{"formula": "Mo1 Ta2", "sg": "P-3m1", "xc": "LDA", "density of states within about 0.2 eV of the Fermi energy [states/eV per atom]": 0.902}
{"formula": "Mg2 O5 Zn3", "sg": "Imm2", "case": "biaxial ε∥ = -0.5%, (001) plane", "xc": "rigid-ion Morse (force field)", "V/N [Å³/atom]": 11.8}
{"formula": "B2 Co2 Fe1 Ni1", "sg": "Fmm2", "case": "-3% biaxial strain parallel to (100), zero out-of-plane strain", "xc": "WC", "net magnetic moment μ [μB per atom]": 0.60}
{"formula": "Cs2 F6 Tl1 V1", "sg": "R-3m", "xc": "r2SCAN", "net magnetic moment μ [μB per atom]": 0.20}
{"formula": "C1 N4 Nb3 Zr2", "sg": "Immm", "case": "-3% biaxial strain parallel to (001), zero out-of-plane strain", "xc": "PBE", "remark": "doubtful: the k-mesh, or the interpolation on it, may be too coarse", "density of states within about 0.2 eV of the Fermi energy [states/eV per atom]": 0.387}
{"formula": "Re1 S4 W1", "case": "2D sheet", "xc": "PBE", "cell length a [Å]": 3.162, "unit-cell edge length b [Å]": 5.551, "average distance from each atom to its closest neighbor [Å]": 2.401, "geometric thickness (center to center of the outermost atoms) [Å]": 3.263}
{"formula": "Nb1 W4", "sg": "Fmmm", "case": "uniaxial strain ∥ [010]: -3%", "xc": "PET-OMat-S (machine-learned potential)", "strain energy per atom [meV atom⁻¹]": 14.31, "uniaxial stress σ (positive in tension) [GPa]": -9.356}
{"formula": "Ge1 N4 Si2", "sg": "Pm", "case": "biaxial ε∥ = -1%, (100) plane", "xc": "PBEsol", "remark": "doubtful", "mh* (harmonic average over directions) [mₑ]": 1.404, "strain energy per atom [meV atom⁻¹]": 3.214}
{"formula": "WZ AlAs", "case": "biaxial ε∥ = -1.5%, (0001) plane", "xc": "LDA", "remark": "without LO-TO splitting", "maximum zone-center phonon frequency (no LO-TO splitting) [cm-1]": 371, "experiment": "unstrained AlAs (zinc blende, F-43m): highest zone-centre phonon = 363 cm⁻¹ (Raman)"}
{"formula": "Pb1 S1 Se1 Zn1", "sg": "P-6m2", "xc": "LDA", "remark": "doubtful", "density of states within about 0.2 eV of the Fermi energy [states/eV per atom]": 0.269}
{"formula": "Co3 Pd1", "sg": "Fm-3m", "xc": "PBEsol", "V/N [Å³/atom]": 11.8}
{"formula": "As5 Ga1 In5 P1", "sg": "Cm", "xc": "MACE-MPA-0 (machine-learned potential)", "compression modulus [GPa]": 55}
{"formula": "Fe2 Nb3 V3", "sg": "R3m", "xc": "PET-OMat-S (machine-learned potential)", "V/N [Å³/atom]": 14.4}
{"formula": "omega-phase Zr", "xc": "PET-OMat-S (machine-learned potential)", "remark": "without LO-TO splitting", "maximum zone-center phonon frequency (no LO-TO splitting) [cm-1]": 142}
{"formula": "Fe4 Lu1 Tb1", "sg": "F-43m", "xc": "PET-OMat-S (machine-learned potential)", "min. optical phonon freq. at Γ (imag. as negative) [cm-1]": 128.8}
{"formula": "Al1 N2 Y1", "sg": "P3m1", "xc": "GW (G0W0 from PBEsol)", "calculated Eg (direct) [eV]": 3.426}
{"formula": "O4 Se1 V1", "sg": "P21/c", "case": "NM calculation", "xc": "PBE", "calculated Eg (direct) [eV]": 0.747}
{"formula": "PbZn2Se3", "sg": "Immm", "xc": "MACE-MPA-0 (machine-learned potential)", "min. optical phonon freq. at Γ (imag. as negative) [cm-1]": -113.9}
{"formula": "Se6 Sn1 Ta3", "sg": "P63/mcm", "xc": "MACE-MPA-0 (machine-learned potential)", "remark": "without LO-TO splitting", "maximum zone-center phonon frequency (no LO-TO splitting) [cm-1]": 241}
{"formula": "La3InC", "sg": "Pm-3m", "xc": "PBEsol", "density of states within about 0.2 eV of the Fermi energy [states/eV per atom]": 0.736}
{"formula": "TaWMo2", "sg": "Fm-3m", "xc": "rSCAN", "V/N [Å³/atom]": 16.1}
{"formula": "I2 S1 Sb2 Se1", "case": "2D sheet", "xc": "r2SCAN+D3(BJ)", "electron effective mass [mₑ]": 0.54}
{"formula": "Ge1 O6 Sr1 Ti2", "sg": "P4/mmm", "case": "at p = 6 GPa", "xc": "PBEsol", "cell length a [Å]": 3.829, "c [Å]": 7.648, "density ρ [g/cm^3]": 5.213, "average distance from each atom to its closest neighbor [Å]": 2.066, "min. Ti–1NN distance [Å]": 1.887, "d_max from Ti to its first coordination shell [Å]": 1.937}
{"formula": "cubic PbZrO3", "xc": "MACE-MPA-0 (machine-learned potential)", "total energy with respect to the Amm2 structure [meV atom⁻¹]": 50.36}